Compound	Space group	Case	Method	Result	measured
LiHg2InSe2S2	C2	1 + 1 superlattice	r²SCAN	density ρ 5.955 g/cm³; mean distance to the closest neighbouring atom 2.499 Å; unit cell dimension a 8.314 Å; lattice parameter b 11.89 Å; unit-cell parameter c 5.882 Å; β (conventional cell) 134.4 deg	-
ordered Zr0.5Hf0.5Si	#31	-	PET-MAD-S 1.6 (machine-learned potential)	bulk modulus B 134 GPa	-
Zr2Hf2CN2	#119	1 + 1 superlattice	GGA-PBEsol	density of states within about 0.4 eV of the Fermi energy 0.508 states/eV per atom	-
TaAsP	#8	-	LDA	volume per atom 16.3 Å³ per atom	-
NaSbSe2	#166	-	r²SCAN	calculated energy gap 0.93 eV	NaSbSe2 (Fm-3m): band gap 1.3 eV (298 K, approximate)
MnCoGe	P63/mmc	-	GGA-PBEsol	unit cell dimension a 4.023 Å; unit-cell parameter c 5.022 Å; density ρ 8.801 g/cm³; mean distance to the closest neighbouring atom 2.385 Å; average nearest-neighbor distance around Ge (CN = 11) 2.530 Å	a = 4.067, c = 5.284 Å (neutron diffraction)
FeHf6Se2	#189	-	HSE06	density of states within about 0.4 eV of the Fermi energy 0.408 states/eV per atom	-
HfTiRhAu3	P4mm	2 + 2 superlattice	rMS-RPBEl	volume per atom 16.9 Å³ per atom	-